Simulation summary

When AlB5N6 (space group P3m1) is calculated with DFT-PBEsol, the average volume per atom is 6.6 Å³ per atom.
We ran DFT (LDA) on epsilon-CoSi and found that its average volume per atom is 10.3 Å³ per atom.
When MgAg6Al (space group P4/mmm) is calculated with PET-MAD-S 1.6 (machine-learned potential), the average volume per atom is 17.2 Å³ per atom.
When KBiSe2 (R-3m) at ambient pressure is measured, the volume is 30.22 Å³/atom (298 K, diffraction). We ran DFT (LDA) on KBiSe2 (space group R3m) (at 6 GPa) and found that its average volume per atom is 25.6 Å³ per atom.
When ZrAuGa2 (space group P4/mmm) (at 1.5 GPa) is calculated with HISS, the average volume per atom is 17.2 Å³ per atom.
When V3IrRh2 (space group C2/m) is calculated with DFT-r2SCAN, the average volume per atom is 13.5 Å³ per atom.
We ran DFT-PBEsol on Tl3ClBr2 (space group Immm) and found that its average volume per atom is 34.1 Å³ per atom.
We ran optB88-vdW on YCu2As2 (space group P-3m1) and found that its average volume per atom is 19.2 Å³ per atom.
When RhCu4Al3 (space group P3m1) is calculated with DFT-PBEsol, the average volume per atom is 13.1 Å³ per atom.
We ran DFT-PBEsol on Sc3Ru2Cu (space group P4/mmm) and found that its average volume per atom is 16.1 Å³ per atom.
When MnMgC2O6 (space group R-3) is calculated with LDA+U, the average volume per atom is 9.3 Å³ per atom.
When Cs3K2AuSb2 (space group R-3m) ((0001) biaxial strain, ε = +2.4%) is calculated with DFT-PBEsol, the average volume per atom is 41.4 Å³ per atom.
We ran HISS on In5As4Sb (space group Imm2) and found that its average volume per atom is 29.1 Å³ per atom.
When Sc3In3Al2N8 (space group P2/m) (uniaxial strain ∥ [010]: -2%) is calculated with DFT-r2SCAN, the average volume per atom is 11.0 Å³ per atom.
Experiment gives unstrained SrRuO3 (Pnma) a volume of 12.08 Å³/atom (diffraction). When tetragonal perovskite SrRuO3 (space group I4/mcm) (uniaxial strain ∥ [001]: +1%) is calculated with mBEEF, the average volume per atom is 12.3 Å³ per atom.
When PtNi2Cu3 (space group P-6m2) is calculated with MACE-MPA-0 (machine-learned potential), the average volume per atom is 12.5 Å³ per atom.
When Na3RbAg2Bi2 (space group Pm) is calculated with DFT-PBEsol, the average volume per atom is 30.0 Å³ per atom.
When Hg3ZnTe4 (space group I-42m) is calculated with DFT-PBEsol, the average volume per atom is 32.7 Å³ per atom.
When Ta2MoPd (space group P4/mmm) is calculated with DFT-r2SCAN, the average volume per atom is 16.6 Å³ per atom.
When Zr6N2O (space group P-31m) is calculated with DFT (LDA), the average volume per atom is 15.6 Å³ per atom.
When In4GaP4Sb (space group R3m) is calculated with SevenNet-l3i5 (machine-learned potential), the average volume per atom is 27.1 Å³ per atom.
We ran DFT-r2SCAN on Sc4Ir (space group P-1) and found that its average volume per atom is 21.7 Å³ per atom.
When LuAgO (space group P4/nmm) is calculated with BLYP, the average volume per atom is 18.8 Å³ per atom.
When HgAt (space group F-43m) is calculated with PET-MAD-S 1.6 (machine-learned potential), the average volume per atom is 47.9 Å³ per atom.
We ran DFT-PBEsol on TiSi2C3 (space group Pmm2) and found that its average volume per atom is 11.2 Å³ per atom.
When Ta5V (space group Cmmm) is calculated with DFT-HSE06, the average volume per atom is 17.4 Å³ per atom.
We ran DFT-r2SCAN on BaSr3Ag4P2As2 (space group Cm) and found that its average volume per atom is 24.9 Å³ per atom.
We ran PET-OMat-S+D3(BJ) (machine-learned potential) on Mg2V2IBr7 (space group Cm) (remark: not the ground state) and found that its average volume per atom is 26.5 Å³ per atom.
When SiGe (space group P3m1) is calculated with DFT-PBEsol, the average volume per atom is 21.4 Å³ per atom.
When ScTaC2 (space group R-3m) is calculated with DFT-PBEsol, the average volume per atom is 11.4 Å³ per atom.
When NbPdGe (space group P6_3/mmc) is calculated with DFT-PBEsol, the average volume per atom is 15.5 Å³ per atom.
When Ag2CdSnS3Se (space group Cm) is calculated with vdW-DF3-opt1, the average volume per atom is 24.8 Å³ per atom.